When Ta2Al3 (C2/m) is calculated with PBEsol, the electronic density of states near the Fermi level (within about 0.4 eV) is 0.439 states/eV per atom. We ran SevenNet-l3i5 (machine-learned potential) on Pt4CuAuIn2 (P4/nmm) (superlattice with 2/2 periodicity) and found that its Voigt–Reuss–Hill shear modulus is 36.15 GPa, its Young's modulus (Voigt–Reuss–Hill average) is 101.2 GPa, its isotropic Poisson ratio (VRH) is 0.400, its vL (polycrystal) is 3.693 km/s, its polycrystalline shear wave velocity is 1.507 km/s and its Debye temperature from elastic constants is 199.2 K. We ran HSE06 on huebnerite manganese(II) tungstate (remark: not the ground state) and found that its ρ is 7.219 g cm⁻³, its nearest-neighbor distance averaged over all atoms is 1.876 angstrom, its length of lattice vector a is 4.829 angstrom, its lattice constant b is 5.792 angstrom, its unit-cell edge length c is 4.981 angstrom and its lattice parameter β (conventional cell) is 91.14 °. Experimentally, it has a density of 7 g/cm³ (huebnerite) and a = 4.83, b = 5.76, c = 4.994 Å (X-ray diffraction, on the paper's own axes). When ZrTl6 (Fm-3m) is calculated with PBEsol, the formation enthalpy is 0.06 eV atom⁻¹. We ran PBEsol on KRbTiCl5 (Pmm2) (superlattice with 2/2 periodicity) and found that its V/N is 28.9 Å3/atom. When Sc4Au2TlCd (P4/mmm) (superlattice with 2/2 periodicity) is calculated with r²SCAN (remark: doubtful: the k-mesh, or the interpolation on it, may be too coarse), the length of lattice vector a is 3.393 angstrom and the unit-cell edge length c is 29.04 angstrom. When YGaGe2 (P4/mmm) is calculated with PBEsol, the electronic density of states near the Fermi level (within about 0.4 eV) is 0.370 states/eV per atom, the Voigt–Reuss–Hill shear modulus is 37.25 GPa, the Young's modulus (Voigt–Reuss–Hill average) is 96.86 GPa, the C11 is 119.8 GPa, the C12 is 60.60 GPa and the C13 is 64.11 GPa. When Cu2Al3 (P-3m1) is calculated with rev-vdW-DF2, the calculated VBM–CBM gap is 0.00 eV.